At the DFT (r2SCAN) level, Pd3Sn2Ge in P21/c shows a cell volume per atom of 18.4 Å^3/atom. According to DFT (r2SCAN), TiFeSi₂ in Pbam has a maximum local magnetic moment of 1.67 Bohr magnetons, a μ_0M_s of 0.00 T, a magnitude of the spin polarization at the Fermi level of 0.00 % and an E(lowest non-FM order) − E(FM) of -21 meV per magnetic atom. According to DFT (r2SCAN), the (210) surface of ZrNiSb in Pnma (NSP calculation) has an E_vac − EF of 4.03 eV. According to DFT (r2SCAN), NaMgAlH₆ in P3̄1c has a mass per unit volume of 1.36 g/cc, an energy above the convex hull of competing phases of 0 meV per atom and a crystal binding energy relative to isolated atoms of 2.49 eV per atom. According to r2SCAN+rVV10, the (201̄) surface of Cs₂NH₂ in C2 (remark: perhaps lowered by a distortion) has a surface formation energy of 0.08 J m⁻². At the hybrid DFT (HSE06) level, Ga₃Te₂S in C2/m shows a calculated band-gap energy of 1.20 eV. According to DFT (r2SCAN), RbSc₂Hf₄B₁₀O₂ in P6̄m2 has a fraction of the Wulff shape covered by the predominant {hkl} family of 89 % and an elongation of the Wulff shape of 1. According to DFT (r2SCAN), HfTi₂O₆ in I4₁/amd has a net magnetization of 0.00 μB/atom. At the DFT (r2SCAN) level, NdTaO4 in I41/a shows a cell volume per atom of 13.5 Å^3/atom. As measured, NdTaO4 (I41/a) has a volume of 13.81 Å³/atom (diffraction). At the DFT (r2SCAN) level, the (001) surface of Pa₃Pt in Pnma shows a surface formation energy of 1.61 J m⁻². At the DFT (r2SCAN) level, Os₂Be₂SiP in C2 shows a formation energy from the elements of -0.30 eV per atom. At the DFT (r2SCAN) level, BaAg2SnS4 in I222 (elements: metals) shows a minimum anti-site pair energy of 1.19 eV. According to DFT (r2SCAN), HfAs₂O₇ in C2 has a net magnetization of 0.00 μB/atom. At the r2SCAN+rVV10 level, CsSc₅Hf₂S₁₂ in C2/m shows a mass per unit volume of 3.61 g/cc, an energy above the convex hull of competing phases of 1 meV per atom and a crystal binding energy relative to isolated atoms of 5.69 eV per atom. At the hybrid DFT (HSE06) level, GaTaO4 in C2/m shows a calculated lowest direct bandgap of 6.12 eV. At the DFT (r2SCAN) level, FeAlB in Cmcm shows a maximum local magnetic moment of 1.54 Bohr magnetons, a μ_0M_s of 0.57 T, a magnitude of the spin polarization at the Fermi level of 20 % and an E(lowest non-FM order) − E(FM) of 33 meV per magnetic atom. According to hybrid DFT (HSE06), B₃SeS₂ in C2/m has a calculated lowest direct bandgap of 4.24 eV and a mass per unit volume of 2.88 g/cc. At the DFT (r2SCAN) level, a dilute O solute in ScTaN₂ in P6₃/mmc shows a ΔH_sol(O on N site) of -3.90 eV, an enthalpy of solution of O substituting for N at the solubility limit of 1.60 eV and a change in supercell volume on replacing one nitrogen atom with oxygen of 0.4 Å³. At the DFT (r2SCAN) level, NaLiAl2TiSi3O12 in P21 shows a mass per unit volume of 3.06 g/cc, an energy above the convex hull of competing phases of 25 meV per atom and a crystal binding energy relative to isolated atoms of 6.17 eV per atom. According to r2SCAN+rVV10, Ga8Ge in Fmmm has a cell volume per atom of 17.9 Å^3/atom. According to DFT (r2SCAN), Hg₂Ga₂S₅ in C2 has a hydrogenic donor binding energy of 17.4 meV, a donor Bohr radius of 30.2 Å and a static permittivity εs in the screened Coulomb potential of a point charge of 13.8. According to r2SCAN+rVV10, Cu₂Se₃ in C2 has a formation energy from the elements of -0.07 eV per atom. According to r2SCAN+U, the (010) surface of Mg₈Ni₁₅PtO₂₄ in Cmm2 has a surface formation energy of 0.80 J m⁻². According to DFT-PBEsol, Cr₃Si₅B in Cmcm has a compression modulus of 223 GPa. At the hybrid DFT (HSE06) level, Tb₂Ge₂O₇ in C2/m (remark: 4f levels left out) shows a calculated lowest direct bandgap of 5.80 eV and a calculated band-gap energy (incl. SOC) of 5.80 eV. According to PBE0, Ca₁₈Mg₅PtO₂₄ in P1̄ has a calculated band-gap energy of 4.20 eV. According to r2SCAN+rVV10, the (110) surface of SnGe₉ in I4̄ has a surface formation energy of 1.20 J m⁻². At the r2SCAN+rVV10 level, Ba₂Sb in I4/mmm shows a cell volume per atom of 42.7 Å^3/atom. According to DFT (r2SCAN), TiRu4Ga5 in Cmmm has a compression modulus of 197 GPa. At the r2SCAN+rVV10 level, CsScTe₂ in R3̄m shows a formation energy from the elements of -1.48 eV per atom. According to r2SCAN+rVV10, Mg₆ZnAlSbTe₇ in Pmn2₁ has a cell volume per atom of 32.1 Å^3/atom. According to DFT (r2SCAN), the (100) surface of CsK₂Ag₂H₄I₄F₅ in P4̄2m has a surface formation energy of 0.16 J m⁻².